| Compound | Symmetry | Case | lab value | Functional | Result |
|---|---|---|---|---|---|
| CePdSb | P6<sub>3</sub>mc | - | - | r2SCAN | formation energy -1.19 eV atom⁻¹ |
| LiPO<sub>3</sub> | C222<sub>1</sub> | - | LiPO3 (P21/c): volume = 11.91 Å³/atom (diffraction) | r²SCAN0 | mean atomic volume 11.7 A^3/atom |
| LuInN<sub>2</sub> | R-3m | - | - | HSEsol | formation energy -0.92 eV atom⁻¹ |
| Cd3SbI3 | Pm | - | - | r2SCAN | mean atomic volume 41.7 A^3/atom |
| Ca<sub>2</sub>NiIrI | P-6m2 | - | - | r2SCAN | mean atomic volume 25.0 A^3/atom |
| SrSe<sub>15</sub>O<sub>31</sub> | Pm | - | - | HSE06 | calculated band gap 4.53 eV |
| EuRhB | P4/nmm | - | - | r2SCAN | rigidity modulus 41.3 GPa; modulus of elasticity in tension 98 GPa |
| ordered LaNiSb<sub>0.5</sub>P<sub>0.5</sub> | Pmmn | - | - | PBE | formation energy -1.02 eV atom⁻¹ |
| RbBrCl<sub>3</sub> | I4/mmm | - | - | r2SCAN | mean atomic volume 33.6 A^3/atom |
| NiNb<sub>4</sub>S<sub>8</sub> | P6<sub>3</sub>/mmc | - | - | PBEsol+DMFT at 600 K with a fixed double counting, paramagnetic | paramagnetic DMFT band gap 0.0 eV; mass enhancement m*/m from DFT+DMFT 1.5; Sommerfeld coefficient γ per formula unit from DMFT 34.1 mJ/(mol K²); largest equal-time local moment ⟨m_z²⟩^(1/2) from dynamical mean-field theory (DMFT) 1.68 Bohr magnetons; maximum persistent local magnetic moment along one axis in the paramagnetic state (DMFT) 0.5 Bohr magnetons |
| cubic KCaF<sub>3</sub> | - | - | KCaF3 (Pnma): band gap = 10.86 eV | HSE06 | calculated minimum vertical gap between the valence and conduction bands 8.54 eV |
| Ba2FeO3 | Pnma | - | - | r²SCAN+U | mean atomic volume 17.5 A^3/atom |
| ordered TlHg<sub>0.5</sub>Zn<sub>0.5</sub>F<sub>3</sub> | R-3 | gap: HSE06, wavelength: 589, thickness: 500 | - | r2SCAN | calculated Kane energy E<sub>P</sub> of the lowest direct interband transition 0.00 eV |
| CaY<sub>3</sub>ON<sub>3</sub> | P4/mmm | - | - | r2SCAN | net magnetic moment μ 0.00 μB per atom |
| La<sub>3</sub>UGe<sub>8</sub> | P-4m2 | - | - | PBE | largest atomic magnetic moment 2.46 Bohr magnetons; magnetisation μ<sub>0M</sub> 0.12 T; Fermi-level spin polarization magnitude 43 %; energy gain of the FM state over the most stable alternative spin configuration 7 meV per magnetic atom |
| Rb<sub>4</sub>BiBr<sub>3</sub> | I4<sub>1</sub>/acd | - | - | HSE06 | calculated minimum vertical gap between the valence and conduction bands 1.26 eV |
| LaTiSbO<sub>6</sub> | P312 | - | - | r2SCAN | ρ 5.48 g/cm³; formation energy ΔE<sub>cp</sub> relative to the most competing phases 8 meV/atom; cohesive energy (E<sub>coh</sub>) 5.98 eV atom⁻¹ |
| cubic perovskite SrNbO<sub>3</sub> | Pm-3m | - | - | r2SCAN | ρ 5.76 g/cm³; formation energy ΔE<sub>cp</sub> relative to the most competing phases 4 meV/atom; cohesive energy (E<sub>coh</sub>) 6.44 eV atom⁻¹; DOS(E<sub>F</sub>) 0.24 per eV per atom |
| MgSO4 | Pc | - | - | PBE | net magnetic moment μ 0.00 μB per atom |
| CoReF6 | R-3 | - | - | PBE | formation energy -1.92 eV atom⁻¹ |
| Li2MoO4 | R3 | - | Li2MoO4 (R-3): volume = 13.49 Å³/atom (150 K, diffraction) | PBE | mean atomic volume 18.1 A^3/atom |
| ScOBr | Pmmn | - | - | r²SCAN+rVV10 | net magnetic moment μ 0.00 μB per atom |
| BaMoRe<sub>2</sub>As<sub>3</sub> | Pm | - | - | PBE | mean atomic volume 22.6 A^3/atom |
| ThIrGe | Amm2 | - | - | r2SCAN | formation energy -0.95 eV atom⁻¹ |